According to r2SCAN, Er3LaS6 (P21/m, monoclinic) has an atomic volume of 23.5 Å³/atom. According to r²SCAN+rVV10, ordered CoI1.5Cl0.5 (P42nm, tetragonal) has an atomic volume of 32.1 Å³/atom. According to r2SCAN, ScCoSi2 (Pnma) has an atomic volume of 13.8 Å³/atom. According to r2SCAN, Ni2S6Zr3 (R3, rhombohedral) has an atomic volume of 18.4 Å³/atom. According to r2SCAN, LiAlOs2O8 (Cmmm) has an atomic volume of 10.1 Å³/atom. At the r2SCAN level, BeNa4P2 (R-3m, rhombohedral) shows an atomic volume of 23.3 Å³/atom. At the r2SCAN level, B2Be7Se10 (C2, monoclinic) shows an atomic volume of 17.2 Å³/atom. At the r2SCAN level, CuFe3O6 (R-3) shows an atomic volume of 9.8 Å³/atom. According to r²SCAN+D4, H4P2O2 (P1) has an atomic volume of 11.5 Å³/atom. At the r2SCAN level, La5N9Re2 (I4/mmm, tetragonal) shows an atomic volume of 14.8 Å³/atom. According to r²SCAN+rVV10, NO5RbTi3 (C2/m, monoclinic) has an atomic volume of 13.7 Å³/atom. At the r2SCAN level, ordered Cs0.5Na0.5CrAs (P4/nmm, tetragonal) shows an atomic volume of 30.3 Å³/atom. According to r2SCAN, Co2FeS4 (Imma, orthorhombic) has an atomic volume of 15.9 Å³/atom. At the r2SCAN level, H6Na2Pd3Rb4 (C2/m, monoclinic) shows an atomic volume of 20.7 Å³/atom. According to r²SCAN+rVV10, Mn3Rh4As (Im-3m) has an atomic volume of 13.8 Å³/atom. According to r2SCAN, 2H-AgGaO2 (P63/mmc) has an atomic volume of 12.0 Å³/atom. In experiments on AgGaO2 (Pna21), the volume is 13.59 Å³/atom (293 K, diffraction). According to r2SCAN, Ba13O (R3, rhombohedral) (no spin) has an atomic volume of 63.7 Å³/atom. According to r²SCAN+U, TiOF2 (titanium oxyfluoride) (P3121, trigonal) has an atomic volume of 13.9 Å³/atom. According to r2SCAN, EuCuAs (I41md) has an atomic volume of 21.0 Å³/atom. According to r2SCAN, AsO12Sb7 (R3m, rhombohedral) has an atomic volume of 17.9 Å³/atom. According to r²SCAN+rVV10, SmTaO4 (Cmc21) has an atomic volume of 13.0 Å³/atom. At the r²SCAN+rVV10 level, As2CuLi2Ru (P-4m2, tetragonal) (no spin) shows an atomic volume of 15.3 Å³/atom. At the r2SCAN level, CoFeOsSi (F-43m, cubic) shows an atomic volume of 12.1 Å³/atom. According to PBE, Ga3RbS5 (I212121, orthorhombic) has an atomic volume of 24.4 Å³/atom.